Relaxed structures from a DFT study of Al on Ti's site in TiO2 (P42/mnm)

They can include metastable forms and reference structures, such as a clean host or a free molecule. Learned potentials proposed many of the starting structures, and made any amorphous part.

A periodic cell (AlO52Ti25, charge +1), relaxed in r2SCAN with forces of up to 0.22 eV/Å left:
78
Lattice="9.1927 0 -2.9531 0 4.5963 -8.8593 4.5963 9.1927 0" pbc="T T T"
O 10.017 7.525 -10.93
O 8.245 5.468 -10.364
Ti 6.969 6.906 -10.357
O 8.418 9.961 -10.349
Ti 11.528 11.456 -10.317
O 10.099 12.88 -10.337
Ti 4.696 4.579 -8.854
Ti 9.207 4.679 -8.899
O 5.988 6.006 -8.852
O 3.272 7.781 -8.855
O 7.818 7.795 -8.861
Ti 4.665 9.166 -8.853
O 10.602 10.536 -8.864
O 6.023 10.606 -8.863
O 7.846 12.346 -8.858
O 12.401 12.367 -8.862
O 10.638 5.996 -8.84
O 1.174 6.297 -8.754
Ti 9.034 9.335 -8.674
O 0.895 3.781 -7.472
O 5.519 3.681 -7.374
O 3.702 5.437 -7.403
O 8.3 5.498 -7.425
Ti 6.899 6.872 -7.379
O 5.522 8.3 -7.353
O 10.062 8.311 -7.388
O 3.728 10.094 -7.376
Ti 11.499 11.495 -7.396
Ti 6.805 11.644 -7.409
Ti 2.541 6.863 -7.286
Ti 11.447 6.894 -7.305
O 8.242 10.121 -7.3
O 12.918 10.1 -7.345
Ti 9.197 4.524 -5.959
O 3.186 3.217 -5.903
O 7.79 3.18 -5.909
O 6 5.996 -5.909
O 10.58 6.018 -5.908
O 7.804 7.776 -5.892
O 3.18 7.865 -5.889
Ti 4.621 9.243 -5.89
O 5.977 10.629 -5.911
O 10.586 10.569 -5.913
Ti 4.617 4.558 -5.839
Ti 9.258 9.144 -5.811
Ti 2.3 2.269 -4.467
O 0.898 3.7 -4.466
O 10.126 3.724 -4.523
Ti 6.906 2.216 -4.422
O 5.483 3.694 -4.429
O 3.723 5.523 -4.428
O 8.286 5.478 -4.45
Ti 6.88 6.947 -4.444
Ti 11.548 6.868 -4.375
O 5.506 8.306 -4.401
O 10.089 8.277 -4.383
O 8.285 10.082 -4.419
O 12.873 10.068 -4.373
Ti 9.141 4.637 -3.056
O 3.223 3.214 -2.97
O 7.71 3.218 -3.004
O 1.42 1.421 -2.932
O 5.963 1.401 -2.938
Ti 4.667 4.656 -2.938
O 10.626 5.918 -2.932
O 6.01 6.015 -2.921
O 3.212 7.796 -2.923
O 7.802 7.784 -2.942
O 12.394 7.786 -2.944
Ti 4.591 9.242 -2.908
Ti 9.174 9.216 -2.893
Al 13.652 9.165 -2.929
Ti 2.389 2.406 -1.547
O 5.513 3.709 -1.473
O 3.711 5.492 -1.467
Ti 6.817 7.039 -1.458
O 3.648 0.881 -1.431
O 5.522 8.394 -1.363

A periodic cell (AlO52Ti25, charge +1), relaxed in r2SCAN with forces of up to 0.15 eV/Å left:
78
Lattice="9.1927 0 -2.9531 0 4.5963 -8.8593 4.5963 9.1927 0" pbc="T T T"
Al 9.042 4.732 -11.639
Ti 6.947 6.938 -10.362
O 8.311 10.033 -10.363
O 8.243 5.529 -10.258
O 10.115 8.281 -10.333
Ti 11.55 11.502 -10.337
O 10.119 12.911 -10.308
O 1.352 5.894 -8.865
O 10.578 5.974 -8.859
O 3.182 7.746 -8.866
Ti 4.638 9.257 -8.901
O 10.607 10.599 -8.87
Ti 9.196 4.608 -8.809
Ti 4.626 4.674 -8.841
O 5.981 6.034 -8.848
O 7.79 7.821 -8.84
Ti 9.234 9.158 -8.802
O 6.051 10.588 -8.841
O 12.406 12.376 -8.836
O 7.78 12.462 -8.839
O 0.84 3.735 -7.44
O 5.509 3.702 -7.364
O 3.721 5.497 -7.353
O 8.283 5.497 -7.368
Ti 11.426 6.835 -7.356
Ti 2.341 6.874 -7.38
Ti 6.877 6.898 -7.411
O 5.492 8.29 -7.396
O 10.082 8.292 -7.373
O 3.704 10.101 -7.414
O 8.331 10.129 -7.388
O 12.88 10.067 -7.395
Ti 11.444 11.537 -7.4
Ti 6.777 11.608 -7.34
O 12.315 7.816 -5.955
Ti 4.567 9.123 -5.957
O 3.187 3.2 -5.877
O 7.821 3.168 -5.896
Ti 9.179 4.599 -5.869
O 6.02 6.019 -5.881
O 10.575 5.998 -5.882
O 3.184 7.782 -5.917
O 7.817 7.827 -5.913
Ti 9.184 9.319 -5.911
O 5.972 10.62 -5.916
O 10.623 10.596 -5.877
Ti 4.658 4.616 -5.834
Ti 7.008 6.993 -4.489
O 5.518 8.326 -4.508
Ti 7.018 2.24 -4.414
Ti 2.277 2.261 -4.443
O 0.887 3.692 -4.401
O 10.101 3.685 -4.436
O 5.543 3.755 -4.369
O 3.68 5.486 -4.424
O 8.254 5.485 -4.39
Ti 11.538 7.01 -4.418
O 10.113 8.317 -4.427
O 12.996 9.971 -4.38
O 8.294 10.105 -4.413
Ti 4.546 9.216 -3.063
O 6.033 1.411 -2.957
O 7.858 3.157 -2.96
O 12.45 7.849 -2.951
O 1.403 1.312 -2.931
O 3.16 3.169 -2.937
Ti 4.444 4.486 -2.937
Ti 9.329 4.6 -2.95
O 10.606 6.028 -2.947
O 7.879 7.784 -2.948
Ti 9.266 9.178 -2.936
O 5.786 6.338 -2.835
O 5.439 7.55 -2.057
O 3.717 0.9 -1.472
O 5.514 3.748 -1.506
O 3.662 5.482 -1.458
Ti 2.244 2.185 -1.408
Ti 7.154 6.857 -1.379
